Simulation summary

- BeCdSSe (11-20) surface (#156), 5.7 Å film: DFT-HSE06 E<sub>vac</sub> − E<sub>CBM</sub> 3.3 eV
- Sc<sub>3</sub>CoZn<sub>2</sub> (#123), neutral Sc vacancy (VSc) (next to 4 Co, 6 Sc and 4 Zn), 24-atom cell: BEEF-vdW electronic density of states near the Fermi level (within about 0.4 eV) 0.815 states/eV per atom, spin polarization near the Fermi level -0.71 %, highest spin magnetic moment among all atomic sites 0.681 μB
- HfSi2 (P6222): DFT (LDA) (remark: doubtful: it includes the strain energy of another functional's geometry) enthalpy of formation -0.6 eV atom⁻¹
- Sr<sub>3</sub>HfGe<sub>2</sub>O<sub>9</sub> (#164), substitutional Ga on the Ge site (GaGe), 1 in 6: DFT-PBEsol (remark: doubtful: the moment doesn't fit the electron count, so bands are partly filled on this k-mesh) computed widest DOS gap near the Fermi level E<sub>F</sub> 2.778 eV, computed HOMO-LUMO gap 0.000 eV
- calcium diiodide (CaI<sub>2</sub>) (#166), substitutional S on the I site (SI), 1 in 24: r²SCAN+D3(BJ) net magnetic moment of the simulation cell (spin only) 1 μB
- Nb<sub>2</sub>Se (100) surface (#12), 6.9 Å film: DFT-PBEsol computed bandgap 0.0 eV
- CaMgAuIn (110) surface (#12), 12.4 Å film: DFT-HSE06 computed bandgap 0.0 eV
- chalcopyrite CdSiAs2 (I-42d), Mo substituting for Cd, 10% Mo: DFT-HSE06 computed widest DOS gap near the Fermi level E<sub>F</sub> 1.146 eV, computed HOMO-LUMO gap 1.146 eV [experiment: undoped CdSiAs2 (I-42d): band gap = 1.55 eV]
- YSc2Ni3 (P4/mmm), (110) surface, 9.0 Å film: DFT (LDA) (remark: doubtful: it includes the strain energy of another functional's geometry) surface energy 1.4 J/m²
- U2SbN2 (P-3m1), (11-20) surface, 5.7 Å film: DFT-HSE06 highest spin magnetic moment among all atomic sites 1.468 μB
- In<sub>5</sub>N<sub>2</sub>As<sub>3</sub> (#44), substitutional S on the As site (SAs) (site 1 of 2), 1 in 9: DFT-HSE06 electronic density of states near the Fermi level (within about 0.4 eV) 0.098 states/eV per atom
- Mn<sub>3</sub>P (001) surface (#63), 6.9 Å film: PBEsol+DMFT (remark: not the ground state) computed bandgap 0.0 eV [experiment: bulk Mn3P (I-4): band gap = 0 eV (a metal, no gap)]
- Cu<sub>2</sub>MoCl<sub>6</sub>, isolated sheet: DFT-HSE06 E<sub>vac</sub> − E<sub>CBM</sub> 6.1 eV
- ZrZn<sub>2</sub>Sb (#119): PET-MAD-S 1.6 (machine-learned potential) bulk modulus B<sub>0</sub> 94 GPa
- ordered WTe<sub>1.25</sub>S<sub>0.75</sub> (#8): r²SCAN+rVV10 mean separation ⟨d⟩ between sulfur and its 3 closest neighbors 2.416 Å, mean separation ⟨d⟩ between tellurium and its 3 closest neighbors 2.721 Å
- ordered In<sub>0.8</sub>Al<sub>0.2</sub>P<sub>0.2</sub>Sb<sub>0.8</sub> (#160): optPBE-vdW electronic density of states near the Fermi level (within about 0.4 eV) 0.057 states/eV per atom
- Pt<sub>5</sub>Ni<sub>4</sub>, thin film exposing the (001) face, about 8 Å thick ({210} on the underlying cubic axes): DFT-HSE06 electronic density of states near the Fermi level (within about 0.2 eV) 0.386 states/eV per atom, spin polarization near the Fermi level -27.78 %, highest spin magnetic moment among all atomic sites 1.325 μB
- HfTi<sub>2</sub>C (100) surface (#65), 11.4 Å film: DFT-HSE06 (remark: doubtful: it includes the strain energy of another functional's geometry) surface energy 1.9 J/m²
- Zr<sub>8</sub>In<sub>2</sub>C<sub>3</sub>N<sub>3</sub> (#164), substitutional Hf on the Zr site (HfZr) (next to 6 C), 1 in 24: MACE-MPA-0 (machine-learned potential) substitutional energy -0.2 eV
- MnHfAs<sub>2</sub>O<sub>8</sub> (#119): PBEsol+DMFT (remark: not the ground state) long-time d-shell moment in the paramagnet (maximum over sites) 4.855 μB, largest instantaneous d-shell magnetic moment 4.870 μB
- Mg<sub>3</sub>La<sub>4</sub>Ag (#123): r²SCAN-L electronic density of states near the Fermi level (within about 0.4 eV) 1.028 states/eV per atom
- Y3NiIn2Ga3 (P-62m), (10-10) surface, 6.1 Å film: HISS computed bandgap 0.0 eV
- Zr3NO (R-3), neutral N vacancy, 30-atom cell: DFT-HSE06 electronic density of states near the Fermi level (within about 0.4 eV) 0.339 states/eV per atom
- LiLuSTe (11-20) surface (#156), 8.2 Å film: DFT-HSE06 E<sub>vac</sub> − E<sub>CBM</sub> 2.7 eV